Simulation summary

Compound & Symmetry & Functional & Volume [Å³/atom] & experiment \\
\hline
BiSnCl5 & P-1 & r2SCAN+rVV10 & 26 & - \\
Co3Ni & Fm-3m & r2SCAN & 11 & - \\
ScIn3Se6 & P3m1 & r2SCAN+rVV10 & 27 & - \\
Mn3Co2Ge5 & P3m1 & r2SCAN & 16 & - \\
Sc2W & Fd-3m & r2SCAN & 21 & - \\
CsPaSe3 & P63/mmc & HSEsol & 36 & - \\
Ba3CaGeN4 & P212121 & r2SCAN & 21 & - \\
ScHf2B2 & P4/mbm & r2SCAN & 14 & - \\
B5O3N3 & Cc & r2SCAN & 10 & - \\
Ta4Ir5As5 & I-4 & PBEsol & 19 & - \\
Y3RuSb4 & Pbcm & r2SCAN+rVV10 & 27 & - \\
ZrCoSi & P4/nmm & r2SCAN & 15 & - \\
ilmenite-type CaSnO3 & - & HSE06 & 13 & volume 13.29 Å³/atom (diffraction) \\
TaRu & P2/m & r2SCAN & 16 & TaRu (P4/mmm): volume 15.79 Å³/atom (diffraction) \\
MgBeO2 & I-42d & r2SCAN & 9 & - \\
VTeF2 & I41/amd & r2SCAN+U & 21 & - \\